DFT results

Formula  Symmetry  Case  Theory  Remark  Top optical phonon [cm⁻¹]  measured
YLuO3  P3m1  -  SevenNet-0 (machine-learned potential)  without LO-TO splitting  510  -
Ruddlesden-Popper Ba2PbO4  I4/mmm  +3.6% shear strain between [001] and [110]  PET-OMAD-S (machine-learned potential)  without LO-TO splitting  547  -
Zn2Ga3AlO8  R-3m  -  MACE-MPA-0 (machine-learned potential)  without LO-TO splitting  662  -
Cd2HgSe3  I-4m2  -  DFT (PBEsol)  without LO-TO splitting  183  -
TiSiO4  P63mc  -  r2SCAN+rVV10  without LO-TO splitting  1154  -
B2PN  -  2D slab, -3% biaxial strain in its plane  AM05  without LO-TO splitting  1416  -
HfMoN2  P-3m1  -  SevenNet-l3i5 (machine-learned potential)  without LO-TO splitting  553  -
Ag9CuIn2Sn4  Cm  -  MACE-MPA-0 (machine-learned potential)  without LO-TO splitting  143  -
rock salt CsCl  Fm-3m  at 2 GPa  PET-MAD-S 1.6+D3(BJ) (machine-learned potential)  without LO-TO splitting  135  CsCl (Pm-3m): highest zone-centre phonon 101 cm⁻¹ (film, far-infrared transmission)
SnBe4SSe4  Imm2  -  PET-MAD-S 1.6 (machine-learned potential)  without LO-TO splitting  590  -
YAg2  P6/mmm  -  r2SCAN meta-GGA  without LO-TO splitting  165  -
ZrSiO4  F-43m  -  DFT-LDA  without LO-TO splitting  1062  ZrSiO4 (zircon, tetragonal, I41/amd): highest zone-centre phonon 1008 cm⁻¹ (Raman spectroscopy)
W3TaSi8  P2/m  -  PET-OMAD-S (machine-learned potential)  without LO-TO splitting  405  -
SrZrAs2  R-3m  -  PET-MAD-S 1.6 (machine-learned potential)  without LO-TO splitting  209  -
geikielite (MgTiO3)  -  at 2.5 GPa  PET-MAD-S 1.6 (machine-learned potential)  without LO-TO splitting  705  MgTiO3 (R-3) at ambient pressure: highest zone-centre phonon 714 cm⁻¹ (powder, 293 K, Raman spectroscopy)
VNbC2  P-6m2  -2% biaxial strain in the (0001) plane  DFT (PBEsol)  without LO-TO splitting  687  -
SnCSi2O8  C2  -  MACE-MPA-0 (machine-learned potential)  without LO-TO splitting  1108  -
Pb2ZrSnO6  P4mm  -  MACE-MPA-0 (machine-learned potential)  without LO-TO splitting  683  -
cubic SrF2  Fm-3m  -1.2% biaxial strain in the (110) plane  DFT (PBEsol)  without LO-TO splitting  298  unstrained SrF2 (fluorite, Fm-3m): highest zone-centre phonon 383 cm⁻¹ (300 K)
ordered Hf0.5Zr0.5N  P-6m2  +3.6% uniaxial strain along [0001], other dimensions held  PET-MAD-S 1.6 (machine-learned potential)  without LO-TO splitting  590  -
Sn2ZnCd3SSe5  P3m1  -  PET-OMAD-S (machine-learned potential)  without LO-TO splitting  263  -
Co2Cu  P4/mmm  -  MACE-MPA-0 (machine-learned potential)  without LO-TO splitting  311  -
anti-Ruddlesden-Popper Ca4Sb2O  I4/mmm  -3% biaxial strain in the (001) plane, other dimensions held  r2SCAN meta-GGA  without LO-TO splitting  424  -
PdNiIn2  P21/m  -  SevenNet-l3i5 (machine-learned potential)  without LO-TO splitting  189  -
ordered Mg0.5Zn0.5O  P-3m1  +2.4% uniaxial strain along [11-20]  rigid-ion Morse (force field)  without LO-TO splitting  711  -
CdHgSSe  P3m1  -  DFT-LDA  without LO-TO splitting  261  -
HgBi2  P6/mmm  -  PET-OMAD-S (machine-learned potential)  without LO-TO splitting  91  -
Mg3SSeTe  P3m1  -  DFT (PBEsol)  without LO-TO splitting  365  -
NiZnSn2  P-3m1  -3% biaxial strain in the (0001) plane, other dimensions held  SevenNet-l3i5 (machine-learned potential)  without LO-TO splitting  225  -
NiF2  -  2D slab  DFT (PBE)  without LO-TO splitting  417  -
PtNi3SiGe3  Pm  -  PET-OMat-S (machine-learned potential)  without LO-TO splitting  338  -
CrBr2  C2/m  -  r2SCAN+rVV10  not the ground state; without LO-TO splitting  272  -